TmMnO3 (P63cm): theory against experiment

### Lattice constant a
| source | value | notes |
|---|---|---|
| lab | 6.084 Å | hexagonal, powder, XRD Rietveld refinement |
| lab | 6.092 Å | hexagonal |
| PBE+U | 6.128 Å | calculated |

### Lattice constant c
| source | value | notes |
|---|---|---|
| lab | 11.37 Å | hexagonal |
| lab | 11.4 Å | hexagonal |
| lab | 11.363 Å | hexagonal, powder, XRD Rietveld refinement |
| lab | 11.381 Å | hexagonal ferroelectric, powder, 300 K, diffraction |
| PBE+U | 11.47 Å | calculated |